{"compound": "zinc-blende CdS", "space_group": "F-43m", "system": "+4.5% shear strain between [001] and [110]", "method": "SevenNet-0 (machine-learned potential)", "energy relative to the unstrained cell [meV/atom]": 3.141, "shear stress [GPa]": 0.919}
{"compound": "MgSnAs2", "space_group": "R3m, rhombohedral", "system": "-4.5% axial strain along [0001] at fixed cross-section", "method": "PBE", "computed band gap [eV]": 0.0}
{"compound": "WMoIrPt", "space_group": "Pmm2", "system": "+2% uniaxial strain along [001], other dimensions held", "method": "LDA (VWN)", "computed band gap [eV]": 0.0}
{"compound": "ScAlN2", "space_group": "Cm, monoclinic", "method": "PBEsol", "mean distance from the Sc site to its 4 nearest neighbours [Å]": 2.078}
{"compound": "YAs", "space_group": "Fm-3m, cubic", "system": "at the lattice parameters of YSb", "method": "PBE", "bulk modulus [GPa]": 33}
{"compound": "TaNb2AsO10", "space_group": "Pm, monoclinic", "system": "at the lattice parameters of TaNb2VO10", "method": "MS2", "electron effective mass [m_e]": 1.15}
{"compound": "SnGe9", "space_group": "Imm2, orthorhombic", "method": "PBEsol", "volume [Å³/atom]": 24}
{"compound": "rock-salt TiN", "space_group": "Fm-3m", "system": "+2% uniaxial strain along [001], other dimensions held", "method": "r2SCAN+D3(BJ)-ATM", "density of states at the Fermi level [states/eV per atom]": 0.419, "mean Fermi velocity [10⁵ m/s]": 7.215, "energy relative to the unstrained cell [meV/atom]": 7.283, "uniaxial stress, positive in tension [GPa]": 11.59}
{"compound": "Ru4GeSi3", "space_group": "R3", "system": "+4.5% biaxial strain in the (11-20) plane", "method": "PET-OMat-S (machine-learned potential)", "energy relative to the unstrained cell [meV/atom]": 53.43, "mean in-plane stress, positive in tension [GPa]": 13.05}
{"compound": "ZrTiO4", "space_group": "C2/m", "system": "+1.5% biaxial strain in the (010) plane", "method": "PBEsol", "energy relative to the unstrained cell [meV/atom]": 5.905, "mean in-plane stress, positive in tension [GPa]": 4.649}
{"compound": "Co", "space_group": "Fm-3m, cubic", "method": "PBE", "volume [Å³/atom]": 11, "experimental value": "volume = 11.17 Å³/atom (diffraction)"}
{"compound": "Ag2CuSn", "space_group": "Pm, monoclinic", "system": "[010] axis strained uniaxially by +1.2%", "method": "PBE", "longest distance from Ag to its first shell of neighbours [Å]": 3.148, "mean transverse strain [%]": -0.496}
{"compound": "AlBN2", "space_group": "Amm2", "system": "at 3 GPa", "method": "rev-vdW-DF2", "change in volume [%]": -6.189}
{"compound": "CrFeB8", "space_group": "P2/m", "system": "+1.2% biaxial strain in the (001) plane", "method": "MACE-MPA-0 (machine-learned potential)", "energy relative to the unstrained cell [meV/atom]": 3.292, "mean in-plane stress, positive in tension [GPa]": 5.911}
{"compound": "Sn7Si", "space_group": "P3m1, trigonal", "system": "biaxially strained by +0.75% in the (0001) plane", "method": "PBEsol", "energy relative to the unstrained cell [meV/atom]": 1.024, "mean in-plane stress, positive in tension [GPa]": 0.662}
{"compound": "WMoN2", "space_group": "P-3m1, trigonal", "method": "PET-OMat-S (machine-learned potential)", "elastic constant C44 [GPa]": 280.0}
{"compound": "ScCu2GaO4", "space_group": "P2/m, monoclinic", "system": "at the lattice parameters of ScCu2InO4", "method": "PBE", "computed band gap [eV]": 1.0}
{"compound": "InVTe4", "space_group": "P2_1/m, monoclinic", "system": "ferromagnetically ordered", "method": "LDA", "density of states within about 0.4 eV of the Fermi level [states/eV per atom]": 0.669, "spin polarisation near the Fermi level [%]": 20.77, "largest spin moment on one atom [μB]": 1.267}
{"compound": "MnCuHg2", "space_group": "P4/mmm, tetragonal", "method": "PBE", "formation energy [eV/atom]": 0.3}
{"compound": "Cs3Rb2Br2I3", "space_group": "I4/mmm, tetragonal", "system": "[001] axis strained uniaxially by +2.4%", "method": "PBEsol", "volume [Å³/atom]": 50}
{"compound": "NbZrSn2O8", "space_group": "P-4m2, tetragonal", "method": "PBEsol", "remark": "doubtful", "density of states within about 0.4 eV of the Fermi level [states/eV per atom]": 0.246}
{"compound": "Sn2GeSi3N8", "space_group": "Pm, monoclinic", "system": "biaxially strained by -2% in the (001) plane", "method": "PBEsol", "remark": "doubtful", "hole mass (harmonic mean over directions) [m_e]": 4.180}
{"compound": "TiCoNiSi6", "space_group": "Imm2, orthorhombic", "method": "PBE", "density of states within about 0.2 eV of the Fermi level [states/eV per atom]": 0.476}
{"compound": "TaMoN2", "space_group": "P-3m1, trigonal", "system": "biaxially strained by +1.6% in the (10-10) plane", "method": "BLYP", "density of states within about 0.2 eV of the Fermi level [states/eV per atom]": 0.448, "mean Fermi velocity [10⁵ m/s]": 5.437, "energy relative to the unstrained cell [meV/atom]": 10.51, "mean in-plane stress, positive in tension [GPa]": 9.518}